First-principles data

Q: What does a learned potential, at 300 K with vibrations, on a structure that the potential relaxed and DFT didn't give for Ge3 P4 Pd1 in I-42m?
A: The volume at 300 K with vibrations by a learned potential is 19.76 Å³ per atom.

Q: What does r²SCAN give for Ge1 Sb1 Zr1 in P4/nmm?
A: The resistivity at 300 K is 22.8 μΩ cm.

Task: estimate the phonons alone in r2SCAN, at 300 K result for Hf3 Ni1 Te2 Zr3 in P-62m.
Answer: mean free path of electrons at 300 K in r2SCAN 6.8 nm

Task: estimate the r²SCAN result for Be1 Hf8 Pd7 Sn8 in F-43m.
Answer: density 10.39 g/cm³, energy above competing phases 81 meV/atom, cohesive energy 5.20 eV/atom and states at Fermi level 0.42 per eV per atom

Task: estimate the r2SCAN with independent particles and HSE06's gap, at long wavelengths result for Al4 Mo3 O16 Zn4 in P6<sub>3</sub>mc.
Answer: long-wave birefringence by independent particles 0.225 and long-wave refractive index by independent particles 2.23

Task: estimate the HSE06 result for Ag1 Ba2 H6 Li1 in P4/mmm.
Answer: volume 13.4 Å³ per atom

Task: estimate the r²SCAN result for HgZn3 in P63/mmc.
Answer: spin polarisation of the current, negative for the minority spin 0.0 %

Q: What does r2SCAN+rVV10 give for Bi1 Pd2 Y1 in Fm-3m?
A: The volume is 20.2 Å³ per atom.

Q: What does r²SCAN give for Dy5 S7 in C2/m?
A: The least plasma energy over polarisations is 0.98 eV, the share of sunlight that a flat surface absorbs is 77 %, the transmittance of daylight through a film 200 nm thick is 33 % and the ratio of the second-greatest to the greatest of the three principal plasma energies is 0.46.

Task: estimate the r2SCAN+D4 result for Mo1 Se1 Ta1 in P4/nmm.
Answer: density 10.65 g/cm³, energy above competing phases 161 meV/atom and states at Fermi level 0.53 per eV per atom

Q: What does r²SCAN give for Hg1 La2 O4 in P-3m1?
A: The calculated least direct gap is 3.02 eV.

Q: What does r2SCAN+D4 give for Ge1 Te1 Zr1 in P4/nmm?
A: The plasmonic quality −ε1/ε2 at 633 nm is 0.00, the reflectance at 633 nm is 38 %, the share of sunlight that a flat surface absorbs is 55 % and the share of daylight that a film 10 nm thick passes is 32 %.

Q: What does r²SCAN give for Nb3Co2B6 in C2/m (remark: the magnetic order is undecided)?
A: The largest atomic moment is 0.30 μB, the magnetisation is 0.00 T, the size of the spin polarisation at Fermi level is 0.0 % and the lead of parallel spins over the best other order is -3 meV per magnetic atom.

Q: What does PBEsol, harmonic give for LaAu2Si2 in I4/mmm (element: Au)?
A: The lowest optical phonon at Γ (negative if imaginary) by PBEsol is 64 cm⁻¹, the highest phonon at Γ without the LO shift by PBEsol is 417 cm⁻¹, the lowest phonon among the waves that double the cell (negative if imaginary) by PBEsol is 52 cm⁻¹, the most imaginary phonon (negative, or 0 if there is none) by PBEsol is 0 cm⁻¹, the top of the phonon spectrum by PBEsol is 417 cm⁻¹ and the mean phonon frequency by PBEsol is 162 cm⁻¹.

Q: What does r2SCAN+rVV10 give for TlZnMoO4(OH) in P21?
A: The energy above competing phases is 41 meV/atom.

Q: What does r2SCAN, of the electrons alone, at long wavelengths give for Ni2 S3 Tl1 in R-3m?
A: The birefringence is 0.716 and the refractive index is 4.100.

Task: estimate the r²SCAN result for La2Lu3Pd2Ag2 in I4/mmm.
Answer: density 9.48 g/cm³, cohesive energy 4.39 eV/atom and states at Fermi level 0.782 per eV per atom

Task: estimate the PBEsol result for Sr2LaAlO5 in Pna21 (temperature: 300).
Answer: lattice thermal conductivity in its best direction at 300 K by the Boltzmann equation in PBEsol 1.83 W/(m K), mean lattice thermal conductivity with one isotope of each element at 300 K by the Boltzmann equation in PBEsol 1.68 W/(m K), share of the heat-carrying phonons' scattering that is by four-phonon collisions at 300 K by the Boltzmann equation in PBEsol 12 % and free path beyond which half of the heat is carried at 300 K by the Boltzmann equation in PBEsol 16.9 nm

Task: estimate the r²SCAN result for C3 Ga1 Ta4 in R-3m.
Answer: net magnetic moment 0.00 μB per atom

Task: estimate the r2SCAN+rVV10 result for Fe3 Rh2 Sn1 in P-3m1.
Answer: largest atomic moment 3.25 μB, magnetisation 1.42 T, size of the spin polarisation at Fermi level 43 % and lead of parallel spins over the best other order 33 meV per magnetic atom

Q: What does r²SCAN give for ordered Ba<sub>0.5</sub>Sr<sub>0.5</sub> in Pm-3m?
A: The width of the clear window above the lowest plasmon is 0.00 eV, the width of the hyperbolic range of photon energy is 0.00 eV, the chroma C* is 13, the lightness L* is 82, the redness a* is 0.00 and the yellowness b* is 13.

Q: What does r2SCAN+rVV10 give for GeTe in Pnma?
A: The volume is 28.4 Å³ per atom.
In the lab, GeTe (Fm-3m) shows a volume of 27.16 Å³/atom (diffraction).

Q: What does r2SCAN+rVV10 give for Br1 Cs3 O1 in P6<sub>3</sub>/mmc?
A: The net magnetic moment is 0.00 μB per atom.

Q: What does r²SCAN give for Ge2 La1 Ru3 in P6/mmm?
A: The formation energy is -0.46 eV per atom.